Calculated properties

Task: estimate the rev-vdW-DF2 result for alpha-PbO (space group P4/nmm) (+2.25% biaxial strain in the (001) plane).
Answer: mean atomic volume 20.6 Å3/atom
In the lab, unstrained PbO (P4/nmm) shows a volume of 19.67 Å³/atom (182 K, diffraction).